Calculated properties

Q: What does PBE give for GeSi5 (space group P3m1)?
A: The theoretical energy band gap is 0.7 eV.

Q: What does AM05 give for 2H-ZnS?
A: The elastic stiffness c33 is 147.4 GPa, the elastic stiffness c44 is 29.10 GPa, the Poisson's ratio (Voigt–Reuss–Hill average) is 0.302, the isotropic aggregate VP is 5.411 km/s, the polycrystalline shear wave velocity is 2.880 km/s and the elastic Debye temperature θD is 356.5 K.
In the lab, it shows a C33 of 138 GPa (single crystal, ultrasonic), a C44 of 28.6 GPa and a Poisson's ratio of 0.31 (single crystal). In the lab, ZnS (F-43m) shows a transverse speed of sound of 2.78 km/s (from the shear modulus and density). In the lab, ZnS (sphalerite, F-43m) shows a longitudinal speed of sound of 5.31 km/s. In the lab, ZnS (zinc blende, F-43m) shows a Debye temperature of 329 K (from elastic constants).

Q: What does MACE-MPA-0 (machine-learned potential) give for SiGe (space group P3m1) (at 1 GPa) (remark: without LO-TO splitting)?
A: The highest Γ-point phonon frequency is 408 cm-1.
Measurements on Si0.5Ge0.5 (diamond-type random alloy, Fd-3m) find a highest zone-centre phonon of 490 cm⁻¹ (film, 300 K, Raman scattering).

Task: estimate the HSE06@PBE result for Sn3SSe5 (space group P3m1) (+2% biaxial strain in the (0001) plane).
Answer: theoretical energy band gap 0.9 eV
In experiments on unstrained Sn3SSe5 (alloy, P-3m1), the optical gap is 1.41 eV (300 K, piezoreflectance).

Q: What does PET-MAD-S 1.6 (machine-learned potential) give for Hf3W3Zr2C4 (space group P3m1, #156) ((0001) in-plane biaxial strain of +2.4%)?
A: The average volume per atom is 15 Å³/atom.

Q: What does PBEsol give for NaTa3O8 (space group Pmmn, #59)?
A: The maximum distance from Ta to its first-shell neighbors is 2.027 Å.

Q: What does PBEsol give for ZrSiC2 (space group P3m1, #156) (remark: doubtful)?
A: The mean electronic dielectric constant ε∞ is 15.60 and the static refractive index n(0) averaged over directions is 3.949.

Q: What does r2SCAN give for LiAgO2 (space group C2/m, #12) (under 10 GPa)?
A: The theoretical lowest direct bandgap is 1.315 eV.